Simulation summary

ordered Zr0.25Ti0.75N in Pm-3m, cubic; DFT (PBEsol); bulk modulus: 286 GPa
AlB2N2P in P3m1, trigonal, (0001) plane strained biaxially by -1%; MACE-MPA-0 (machine-learned potential); energy relative to the unstrained cell: 2.406 meV/atom; mean in-plane stress, positive in tension: -4.042 GPa
half-Heusler TiCoSb in F-43m, +2.4% biaxial strain in the (001) plane; rVV10; volume: 17.9 Å³ per atom
ScInAlN3 in P3m1; DFT (PBE); elastic constant C13: 84.89 GPa; elastic constant C33: 416.2 GPa; elastic constant C44: 102.5 GPa; Poisson's ratio (Hill average): 0.253; longitudinal speed of sound in a polycrystal: 7.814 km/s; transverse speed of sound in a polycrystal: 4.496 km/s
SrGaSnH in P3m1, -0.8% biaxial strain in the (0001) plane; DFT (PBE); volume: 22.4 Å³ per atom; vs measured: unstrained SrGaSnH (P3m1): volume 22.59 Å³/atom (diffraction)
CoNiAl2 in P4/mmm, tetragonal; revTPSS; density of states within about 0.4 eV of the Fermi level: 0.442 states/eV per atom; spin polarisation near the Fermi level: 3.98 %; largest spin moment on one atom: 0.686 μB
half-Heusler ScPtSb; DFT (PBEsol) (remark: without LO-TO splitting); highest zone-center phonon: 228 cm⁻¹
TaHf2C3 in P-3m1; PET-OMat-S (machine-learned potential); shear modulus (Hill average): 185.4 GPa; Young's modulus (Hill average): 447.6 GPa; elastic constant C11: 494.4 GPa; elastic constant C12: 126.2 GPa; elastic constant C13: 145.4 GPa; elastic constant C33: 471.6 GPa
CaF2-type nickel disilicide, under 4 GPa; DFT-LDA (remark: without LO-TO splitting); highest zone-center phonon: 349 cm⁻¹
w-boron nitride in P6_3mc, hexagonal; AM05; hole mass (harmonic mean over directions): 0.692 m_e
InAl2N3 in P-3m1, trigonal; PBE0@PBE; calculated smallest direct gap: 4.870 eV
rock-salt tantalum carbide, under 2 GPa; PET-OMAD-S (machine-learned potential); longitudinal speed of sound in a polycrystal: 5.981 km/s; transverse speed of sound in a polycrystal: 3.279 km/s; elastic Debye temperature: 491.3 K; vs measured: TaC (NaCl type, Fm-3m) at ambient pressure: Debye temperature 616 K (calorimetric)
H-phase Ti2AlN, (0001) plane strained biaxially by -2%; DFT (PBEsol); strain normal to the (0001) plane: 1.242 %
ordered Ga0.5In0.5N in R3m, rhombohedral; DFT (PBEsol); lowest optical phonon at the zone centre (negative if imaginary): 102.5 cm⁻¹
niobium phosphide in P-6m2, hexagonal; PBE+rVV10L; resistivity times mean free path, ρλ (in the basal plane): 53.26 10⁻¹⁶ Ω m²; resistivity times mean free path, ρλ (along c): 32.76 10⁻¹⁶ Ω m²
TiCuAl in I4mm; MACE-MPA-0 (machine-learned potential) (remark: without LO-TO splitting); highest zone-center phonon: 280 cm⁻¹
HfMoN2 in P-6m2; SevenNet-l3i5 (machine-learned potential); lowest optical phonon at the zone centre (negative if imaginary): 130.5 cm⁻¹
NaNCO in R3m; HSEsol; calculated smallest direct gap: 6.074 eV
ordered CdS0.5Te0.5 in P-4m2, tetragonal; PW91; volume: 30.9 Å³ per atom
PdAuSiSb in P3m1, trigonal; DFT (PBEsol); volume: 19.2 Å³ per atom
fluorite-type cobalt disilicide, +0.75% [001] uniaxial strain; PET-MAD-S 1.6 (machine-learned potential); volume: 12.5 Å³ per atom; vs measured: unstrained CoSi2 (Fm-3m): volume 12.87 Å³/atom (diffraction)
ordered Mg0.5Cd0.5Te in P-4m2, tetragonal; PET-OMAD-S (machine-learned potential); elastic constant C44: 15.69 GPa; Poisson's ratio (Hill average): 0.366; longitudinal speed of sound in a polycrystal: 3.301 km/s; transverse speed of sound in a polycrystal: 1.519 km/s; elastic Debye temperature: 157.7 K
TaWMoAs3 in P3m1, trigonal; optB86b-vdW; volume: 16.6 Å³ per atom
wurtzite BP in P63mc; DFT (r2SCAN); lattice constant a: 3.188 Å; lattice constant c: 5.290 Å; density: 2.981 g/cm³; mean distance to the nearest neighbour: 1.957 Å; shortest distance from B to another atom: 1.957 Å; vs measured: BP (cubic, F-43m): density 2.97 g/cm³
TiSiC2 in P-4m2, tetragonal; DFT-LDA; electron effective mass: 0.49 electron masses
indium fluoride in R-3c, rhombohedral; PET-OMAD-S (machine-learned potential); shear modulus (Hill average): 20.23 GPa; Young's modulus (Hill average): 44.32 GPa; elastic constant C11: 40.17 GPa; elastic constant C12: -9.74 GPa; elastic constant C13: 18.84 GPa; elastic constant C33: 58.67 GPa
rock-salt BaS in Fm-3m, +1% biaxial strain in the (001) plane; DFT (PBEsol); calculated band gap: 2.02 eV; vs measured: unstrained BaS (Fm-3m): optical gap 3.88 eV (at an unstated temperature)
Nb3MoN4 in P-6m2, hexagonal; DFT (r2SCAN); calculated band gap: 0.00 eV
ZrLi in Pm-3m, cubic, using the ZrRu cell parameters; RPBE (remark: without LO-TO splitting); highest zone-center phonon: 426 cm⁻¹
TiTaWAl5 in P4/mmm, tetragonal; DFT (PBEsol); lowest optical phonon at the zone centre (negative if imaginary): 119.5 cm⁻¹
TiMoN in I41md; PET-OMat-S (machine-learned potential) (remark: without LO-TO splitting); highest zone-center phonon: 611 cm⁻¹
AgAuSn in I4/mmm, tetragonal; DFT (PBE) (remark: without LO-TO splitting); highest zone-center phonon: 136 cm⁻¹